r2SCAN+D3(BJ) predicts that TaSn2S5Se (space group P3m1) has a D$_{calc}$ of 5.456 g/cc, an average distance from each atom to its closest neighbor of 2.549 Å, an a-axis lattice constant of 3.592 Å, a lattice constant c of 17.91 Å and an average distance from the Ta site to its 6 nearest neighbors of 2.511 Å. GGA-PBEsol gives Bi1 Ge2 S5 Sb1 (space group Cm) (-0.5% uniaxial strain along [001]) an E(ε) − E(0) of 0.198 meV/atom and a uniaxial stress (tension positive) of -0.443 GPa. rev-vdW-DF2 gives Re1 S4 W1 (space group P-6m2) (at 1 GPa) a dilatation ΔV/V of -2.240 %. PBE+D3(BJ) gives BiSbSeTe2 (space group Cm) (+1.5% biaxial strain in the (001) plane) a volume per atom of 31.7 Å^3/atom. MACE-MPA-0 (machine-learned potential) gives C1 Hf1 N1 Si1 (space group P4/mmm) a lowest q = 0 optical phonon frequency ν$_{opt}$ (minus sign if imaginary) of -376.8 cm^-1. mBJ gives In1 N5 Sc2 Y2 (space group I4/mmm) (-0.5% biaxial strain in the (001) plane) a computed band gap E$_g$ of 1.29 eV. EAM (force field) gives Al10 Ti1 W1 (space group P312) a volume per atom of 17.0 Å^3/atom. r²SCAN gives cadmium indium sulfide (space group Fd-3m) an electron effective mass m* of 0.13 m₀. As measured, it has an electron mass of 0.18 m_e. GGA-PBE predicts that beta-Ag2Te (space group P21/c) (+4.5% biaxial strain in the (001) plane) has a longest Ag bond length in the first coordination shell of 3.595 Å and an ε$_⊥$ (normal to the (001) plane) of -3.998 %. HSE06@PBE gives ordered ZnSe$_{0.25}$S$_{0.75}$ (space group P-43m) (at 10 GPa) a computed band gap E$_g$ of 3.40 eV. PET-OMat-S (machine-learned potential) gives Ag1 In1 S1 Se1 (space group Cc) a ΔE$_f$ of -0.44 eV atom⁻¹. GGA-PBE gives Cr2MnB2 (space group Pnnm) a largest local spin magnetic moment μ$_{spin}$ of 0.000 Bohr magnetons. GGA-PBE gives As1 Bi4 Br1 O4 (space group C2/m) (-3% biaxial strain in the (001) plane) a volume per atom of 19.3 Å^3/atom. LDA predicts that Janus SnSSe (space group P3m1) has a computed band gap E$_g$ of 0.53 eV. When SnSSe (alloy, P-3m1) is measured, the band gap is 1.59 eV (nanostructure, diffuse reflectance). MACE-MPA-0 (machine-learned potential) gives CuPt-ordered In2PAs (space group R3m) (+1% biaxial strain in the (0001) plane) a volume per atom of 28.5 Å^3/atom. PBE+U gives GeHfO3 (space group Amm2) (on the lattice of GeTiO3) a computed band gap E$_g$ of 2.43 eV.